Simulation summary

Task: estimate the DFT (PBEsol) result for Cu3CaGe4O12 (Im-3).
Answer: net magnetic moment 0.15 μB per atom

Q: What does HSEsol give for the (010) surface plane of Ga2BaGe2 (Cmcm) (10.7 Å thin film)?
A: The calculated band gap is 0.00 eV.

Task: estimate the BEEF-vdW result for v_Hf^0 (next to 3 Hf, 1 Nb and 12 V) in V8NbHf3 (Cm) (vs. pure elements, 36 atoms/cell) (remark: doubtful: it includes the strain energy of another functional's geometry).
Answer: formation energy 4.01 eV

Task: estimate the DFT (PBEsol) result for Sn substituting for Ge (site 2 of 2) in Ge2Si5 (I-4m2) (25% Sn).
Answer: calculated gap between filled and empty levels 0.056 eV

Task: estimate the HSEsol result for the (10-10) surface plane of PtV3Zr2 (P6_3/mmc) (13.2 Å thin film).
Answer: density of states within about 0.2 eV of the Fermi level 0.711 states/eV per atom

Task: estimate the r²SCAN+D3(BJ) result for an isolated sheet of Ni2PTe2 (P6_3/mmc) (1L nanosheet) (remark: doubtful).
Answer: work function 4.40 eV

Q: What does DFT (PBEsol) give for TiZrHfSiO8 (I-4)?
A: The volume is 10.1 Å³ per atom.

Q: What does hybrid DFT (HSE06) give for Sc2Sr2O5 (C2/m)?
A: The lattice constant a is 11.53 Å, the lattice constant b is 4.126 Å, the lattice constant c is 6.097 Å, the density is 4.299 g/cm³, the mean distance to the nearest neighbour is 2.109 Å and the β of the conventional cell is 113.2 °.

Task: estimate the DFT (r2SCAN) result for H_i^0 in CuLa3N3 (P4/mmm) (28-atom simulation cell).
Answer: density of states within about 0.4 eV of the Fermi level 0.189 states/eV per atom

Q: What does rVV10 give for Ge_Al (site 1 of 3) in ordered In0.125Ga0.5Al0.375Se (P3m1) (site fraction 1/12)?
A: The substitution energy is 1.73 eV.

Q: What does DFT (LDA) give for Pb3SSeTe (C2/m) (remark: doubtful)?
A: The mean electron effective mass is 0.13 electron masses.

Task: estimate the DFT (PBEsol) result for Li_i^0 in LiRbTeCl6 (P312) (27-atom simulation cell).
Answer: net spin moment of the cell 1 μB and largest spin moment on one atom 0.124 μB

Task: estimate the DFT (r2SCAN) result for Te substituting for Pb (3-fold site) in Pb3O4 (P42/mbc) (1 in 12).
Answer: calculated widest gap near the Fermi level 1.382 eV and calculated gap between filled and empty levels 1.382 eV
When undoped Pb3O4 (red lead, P42/mbc) is measured, the band gap is 2.14 eV.

Q: What does hybrid DFT (HSE06) give for AuCuY2Mg3 (Amm2)?
A: The density of states within about 0.4 eV of the Fermi level is 0.471 states/eV per atom and the energy of mixing from Mg3Y2Cu2 and Mg3Y2Au2 in the Cmmm structure is -8.229 meV/atom.

Task: estimate the DFT (PBEsol) result for the (001) surface plane of SnIn4Te5 (I4/mmm) (15.5 Å thin film).
Answer: density of states within about 0.2 eV of the Fermi level 0.445 states/eV per atom

Q: What does r²SCAN+rVV10 give for an isolated sheet of ThCaBr6 (Pmma) (1L nanosheet) (remark: doubtful: a label or description may not fit the structure that was computed)?
A: The cleavage energy is 0.24 J/m².

Q: What does vdW-DF-cx give for Zn2SiF8 (C2/m)?
A: The calculated smallest direct gap is 5.175 eV.

Task: estimate the DFT (LDA) result for FeGe2 (I4/mcm).
Answer: density of states within about 0.4 eV of the Fermi level 0.538 states/eV per atom, spin polarisation near the Fermi level -22.12 % and largest spin moment on one atom 1.548 μB
In experiments on it, the ordered moment is 1.2 μB (tetragonal Al2Cu type, for Fe).

Task: estimate the hybrid DFT (HSE06) result for the (001) surface plane of RuN2 (Pnnm) (4.0 Å thin film).
Answer: surface energy 1.67 J/m²

Q: What does hybrid DFT (HSE06) give for YNi3AlB (P6/mmm)?
A: The density of states within about 0.4 eV of the Fermi level is 0.434 states/eV per atom.

Q: What does DFT (r2SCAN) give for Rh6MnCr5 (Cmmm) (remark: not the ground state)?
A: The density of states within about 0.4 eV of the Fermi level is 1.080 states/eV per atom, the spin polarisation near the Fermi level is 24.73 % and the largest spin moment on one atom is 3.452 μB.

Task: estimate the DFT (PBEsol) result for SnAg2SeTe2 (Cmc2_1).
Answer: bulk modulus 47 GPa

Q: What does DFT (PBEsol) give for Co8V (I4/mmm) (remark: doubtful; without LO-TO splitting)?
A: The highest zone-center phonon frequency is 275 cm⁻¹.

Q: What does MS-B86bl give for Ta3NbPd8 (Immm) (remark: doubtful: it includes the strain energy of another functional's geometry)?
A: The energy of mixing from TaPd2 and NbPd2 in the I4/mmm structure is -0.173 meV/atom.

Task: estimate the evGW0@r²SCAN result for BiBa2SbO6 (R-3).
Answer: calculated band gap 3.21 eV

Task: estimate the DFT (PBEsol) result for Zr_Y in FeYSi (P4/nmm) (site fraction 1/8).
Answer: density of states within about 0.4 eV of the Fermi level 0.928 states/eV per atom

Task: estimate the PET-MAD-S 1.6 (machine-learned potential) result for the (11-20) surface plane of Mo2CSi (P-6m2) (4.4 Å thin film).
Answer: surface energy 2.81 J/m²

Task: estimate the MACE-MPA-0+D3(BJ) (machine-learned potential) result for an isolated sheet of ordered Hf0.6Zr0.4S0.4Se1.6 (Cm) (2-layer).
Answer: cleavage energy 0.46 J/m²

Q: What does HSE06+D3(BJ) give for ordered In0.75Ga0.25Te0.25Se0.5S0.25 (Pm) (remark: doubtful: it includes the strain energy of another functional's geometry)?
A: The energy of mixing from In4TeSe2S and Ga4TeSe2S in the Pm structure is -1.401 meV/atom.

Task: estimate the HISS result for Rh4YCe3P4 (C2).
Answer: density of states within about 0.4 eV of the Fermi level 0.478 states/eV per atom

Task: estimate the hybrid DFT (HSE06) result for Cu_Rh in Ga4Pt2RhBa (R-3m) (site fraction 1/4).
Answer: density of states within about 0.4 eV of the Fermi level 0.298 states/eV per atom

Q: What does r²SCAN+D4 give for the (100) surface plane of Rb2Cs2OAt2 (I4/mmm) (8.5 Å thin film)?
A: The electron affinity is 1.69 eV.